DFT results

1. SrZrFe4 [F-43m], no spin: DFT (LDA) average DOS within approximately ±0.2 eV of the Fermi level 2.279 states/eV per atom
2. Ru3Rh [Pm-3m, cubic]: DFT-PBEsol (remark: without LO-TO splitting) highest optical phonon frequency at Γ 181 cm^-1
3. Cd2SeTe [R-3m]: optB86b-vdW average DOS within approximately ±0.2 eV of the Fermi level 0.315 states/eV per atom, mean Fermi velocity ⟨vF⟩ 4.721 10⁵ m/s
4. L11 PtCo: DFT-PBE magnetic moment per atom 1.09 Bohr magnetons per atom [measured: PtCo (CuAu type, P4/mmm): saturation moment per atom 1 μB (0 K, ordered state)]
5. YGaN2 [R-3m]: PET-MAD-S 1.6 (machine-learned potential) formation enthalpy -1.01 eV atom⁻¹
6. AlNbO4 (aluminum orthoniobate) [Pnc2, orthorhombic]: MACE-MPA-0 (machine-learned potential) lowest q = 0 optical phonon frequency ν_opt (minus sign if imaginary) 124.7 cm^-1
7. In4GaAlN6 [P3m1, trigonal]: DFT (LDA) harmonic average of the effective mass of holes over crystal directions 0.176 m₀
8. beta-trisilicon tetranitride [P6_3/m, hexagonal]: DFT-PBE lowest q = 0 optical phonon frequency ν_opt (minus sign if imaginary) 177.0 cm^-1
9. NbCr2C3 [P-62m], at 10 GPa: r2SCAN+rVV10 calculated bandgap energy 0.00 eV
10. Li2ScYS4 [C2/m, monoclinic], in the Li2ScBiS4 lattice: DFT (LDA) calculated bandgap energy 1.59 eV
11. ZrCoNiSi2 [I-4m2, tetragonal]: PET-OMat-S (machine-learned potential) lowest q = 0 optical phonon frequency ν_opt (minus sign if imaginary) 159.1 cm^-1
12. ordered MgZr0.5Ti0.5O3 [I4mm, tetragonal]: DFT (r2SCAN) (remark: doubtful) harmonic average of the effective mass of holes over crystal directions 1.480 m₀
13. Zr6CN3 [R3, rhombohedral], biaxially strained by -3% in the (0001) plane: DFT-PBE average DOS within approximately ±0.2 eV of the Fermi level 0.620 states/eV per atom, strain energy 33.81 meV/atom, ⟨σ∥⟩ (tension positive) -12.53 GPa
14. FeSi-type ruthenium monosilicide [P2_13, cubic]: DFT-PBEsol calculated bandgap energy 0.21 eV [measured: band gap 0.26 eV (electrical transport)]
15. BeZnS2 [R3m], +1% biaxial strain in the (0001) plane: DFT-PBEsol lattice strain Δd/d0 of the (0001) planes -0.527 %
16. TiWO5 [I4mm], at 10 GPa: DFT-PBE cell parameter a 5.140 Å, c lattice constant 8.724 Å, density ρ 4.492 g cm⁻³, average nearest-neighbor distance 1.827 Å, mean distance between the titanium site and the 5 closest atoms 1.853 Å
17. 2H-molybdenum(IV) telluride, +3.6% [1-100] uniaxial strain, lateral dimensions fixed: rVV10 harmonic average of the effective mass of holes over crystal directions 1.255 m₀, strain energy 11.23 meV/atom, axial stress under uniaxial loading (tensile positive) 3.627 GPa
18. hexagonal moly disilicide: PET-OMat-S (machine-learned potential) (remark: without LO-TO splitting) highest optical phonon frequency at Γ 411 cm^-1 [measured: MoSi2 (I4/mmm): highest zone-centre phonon 440 cm⁻¹ (Raman scattering)]
19. ScTlSe2 [R-3m, rhombohedral]: RPBE lowest q = 0 optical phonon frequency ν_opt (minus sign if imaginary) 41.07 cm^-1
20. B2 VFe: DFT-PBEsol incompressibility 235 GPa [measured: bulk modulus 176 GPa (ultrasonic pulse-echo)]
21. Ca3Pb [Pm-3m], +2% biaxial strain in the (110) plane: MS2 (remark: doubtful: the average over energy may be far from the value at the Fermi level itself, and can even change the other way) average DOS within approximately ±0.2 eV of the Fermi level 0.385 states/eV per atom, mean Fermi velocity ⟨vF⟩ 1.542 10⁵ m/s
22. YIn2Ga9N12 [P1, triclinic], biaxially strained by +3% in the (010) plane: DFT-PBE cell parameter a 6.512 Å, lattice parameter b 6.623 Å, c lattice constant 8.796 Å, density ρ 5.736 g cm⁻³, average nearest-neighbor distance 2.006 Å, shortest In–X distance (X in the first shell) 2.128 Å
23. GaAuSb [P4/nmm, tetragonal]: MACE-MPA-0 (machine-learned potential) formation enthalpy 0.01 eV atom⁻¹
24. ordered InP0.5As0.5 [P-4m2, tetragonal]: DFT-PBE (remark: doubtful) elastic stiffness coefficient c44 33.87 GPa, ν (Hill average) 0.295, empirical-model Hv 3.837 GPa, aggregate compressional wave velocity VP 4.210 km s⁻¹, aggregate shear-wave velocity VS 2.271 km s⁻¹, Debye temperature from elastic wave velocities 247.7 K
25. hafnon (hafnium(IV) silicate): MACE-MPA-0 (machine-learned potential) formation enthalpy -3.37 eV atom⁻¹ [measured: formation enthalpy -2050.6 kJ/mol, or -3.5422 eV/atom (hafnon (zircon structure), 298 K, drop solution calorimetry)]
26. PF5 [P63/mmc], +4.5% shear strain between [1-100] and [0001]: r2SCAN+D3(BJ) strain energy 0.344 meV/atom, shear stress τ 0.167 GPa
27. ordered Ge0.25Si0.75 [P-4m2, tetragonal]: DFT-PBE calculated bandgap energy 0.38 eV
28. SrPb3S2Se2 [R-3m, rhombohedral]: WC conduction-band effective mass 0.18 m₀
29. rock-salt cerium monotelluride: DFT-PBE magnetic moment per atom 0.48 Bohr magnetons per atom
30. Zr4CoAg [I422, tetragonal]: EAM (force field) (remark: without LO-TO splitting) highest optical phonon frequency at Γ 262 cm^-1
31. ordered Ge0.125Si0.875 [Cm, monoclinic], (001) biaxial strain, ε∥ = +3.6%, ε⊥ = 0: DFT-PBEsol (remark: doubtful: the gap is so narrow that the bands may be inverted) conduction-band effective mass 0.27 m₀
32. Li3ScGa2S6, sheet, in the Li3AlGa2S6 lattice: r2SCAN+rVV10 electron affinity 4.28 eV